Computed values

Formula  Symmetry  System  measured  Method  Result
trigonal Mo₂FeRbO₈  P-3m1  -  Mo2FeRbO8 (P-3): ordered moment 3.9 μB (for Fe, 2 K, neutron diffraction)  PBE+U  maximum local spin moment 4.086 Bohr magnetons
orthorhombic Ni₅Pt₄Fe₂Mn  Pmmm  uniaxially strained by +2% along [100]  -  PBEsol  maximum first-shell bond length around manganese 2.614 Å; strain averaged over the two transverse directions -0.690 %
monoclinic Zr₂BaO₅  C2/m  -  -  PBEsol  heat of formation -3.37 eV/atom
AlAsS2Se2  P-4  -2% uniaxial strain along [110]  -  PBE+D3(BJ)  unit cell dimension c 8.420 Å; ρ 3.453 g/cm3; mean distance to the closest neighbouring atom 2.287 Å; d_min(Al–first shell) 2.275 Å; maximum first-shell bond length around aluminum 2.416 Å; strain averaged over the two transverse directions 0.971 %